DFT results

trigonal Zn35FeO36 (zinc iron oxide) [P3m1] by r²SCAN → volume 11.8 Å³/atom
Sc2Zr3Ge4 [P21/c] by r²SCAN → volume 19.7 Å³/atom
BaPt2Zn9 [I41/amd] by r²SCAN → volume 16.8 Å³/atom
Sr2Zn2In [C2/c] by r²SCAN → volume 27.6 Å³/atom
rhombohedral RhAl31Sb8As24 [R3m] by r²SCAN+rVV10 → volume 24.2 Å³/atom
monoclinic Cu(NH3)2(C2N3)2 [P21/c] by r²SCAN+rVV10 → volume 10.8 Å³/atom; vs expt.: volume 11.93 Å³/atom (298 K, diffraction)
rhombohedral MgTi4N5 (magnesium titanium nitride) [R-3m] by r²SCAN → volume 9.6 Å³/atom
tetragonal Zn5SeS4 [I-4m2] by HSE06+D3 → volume 19.8 Å³/atom
trigonal Zr36B (zirconium boride) [P-3m1], NSP calculation by r²SCAN → volume 23.2 Å³/atom
tetragonal Ra3GeO5 [I4/mcm] by r²SCAN → volume 18.8 Å³/atom
CsLaMgTe3 [Cmcm] by r²SCAN+rVV10 → volume 39.8 Å³/atom
tetragonal K-Au-Bi compound KAu2Bi2 [I4/mmm], NSP calculation by r²SCAN → volume 29.5 Å³/atom